BeCd2STe2 (P6_3mc, #186) was studied in GGA-PBEsol, where its average volume per atom equals 27 Å3/atom.

Within optPBE-vdW, Pb2CrSbO6 (C2/m) is found to have an average volume per atom of 13 Å3/atom.

wurtzite InN (P63mc) was studied in DFT-LDA, where its average volume per atom equals 15 Å3/atom. Experiment gives InN (P63mc) a volume of 15.39 Å³/atom (diffraction).

Within PET-MAD-S 1.6 (machine-learned potential), RbKPo (I-4m2) is found to have an average volume per atom of 52 Å3/atom.

stannite Cu2CdSnTe4 was studied in HSE, where its average volume per atom equals 31 Å3/atom.

InAl2GaO6 (Cm) was studied in SOGGA, where its average volume per atom equals 11 Å3/atom.

HgCd2S3 (I-4m2, #119) was studied in DFT-LDA, where its average volume per atom equals 24 Å3/atom.

Within DFT-LDA, CaMgS2 (P4/mmm, #123) (+3.6% biaxial strain in the (001) plane) is found to have an average volume per atom of 21 Å3/atom.

Within r²SCAN, ScSi2NbO8 (I-4m2, #119) is found to have an average volume per atom of 10 Å3/atom.

Zn3SiGe2P6 (C2) was studied in PET-MAD-S 1.6+D3(BJ) (machine-learned potential), where its average volume per atom equals 19 Å3/atom.

Within SevenNet-l3i5 (machine-learned potential), Ag5Pd (R32, #155) is found to have an average volume per atom of 18 Å3/atom.

Within PET-OMAD-S (machine-learned potential), AlGaV2O8 (C2/m) is found to have an average volume per atom of 11 Å3/atom.